Calculated properties

crystal	space group	case	lab value	method	remark	result
hydrogen (H)	Pa-3, cubic	at a pressure of 4 GPa	H2 (P63/mmc) at ambient pressure: refractive index = 1.13 (at 514 nm, 4.4 K)	G0W0+BSE	-	binding energy of the lowest direct exciton 2.217 eV; energy of the lowest bright exciton 12.40 eV; refractive index at 589 nm with excitons 1.448
Cd1 Mg2 Se2 Te1	P21, monoclinic	-	-	PET-OMAD-S (machine-learned potential)	-	shear modulus (Hill average) 12.63 GPa; Young's modulus (Hill average) 34.46 GPa; highest zone-centre vibration of the computed cell 278.0 cm⁻¹; energy of mixing from Mg2CdTe3 and Mg2CdSe3 in the Cmc21 structure 10.34 meV/atom; Poisson's ratio (Hill average) 0.364; longitudinal speed of sound in a polycrystal 3.720 km/s
Rb2PbCd2Te4	C2/m	-	-	DFT (r2SCAN)	-	formation energy -0.84 eV per atom
ordered Ba0.5Sr0.5Te	P4/mmm, tetragonal	-	-	DFT (PBEsol)	-	volume 39.2 Å³ per atom
strontium titanium trioxide (SrTiO3)	Imma, orthorhombic	-	SrTiO3 (Pm-3m): volume = 11.91 Å³/atom (diffraction)	rigid-ion Morse (force field)	doubtful	volume 12.1 Å³ per atom
Al7 Pt1	C2/m, monoclinic	-	-	WC	-	density of states within about 0.2 eV of the Fermi level 0.334 states/eV per atom
Pd5 Ta1	C2/m, monoclinic	-	-	optB86b-vdW	-	calculated band gap 0.00 eV
Al1 Fe1 Mo1 V1	P4mm, tetragonal	-	-	DFT (r2SCAN)	doubtful	density of states within about 0.2 eV of the Fermi level 0.596 states/eV per atom; mean Fermi velocity 2.563 10⁵ m/s; spin polarisation near the Fermi level 16.14 %; largest spin moment on one atom 2.360 μB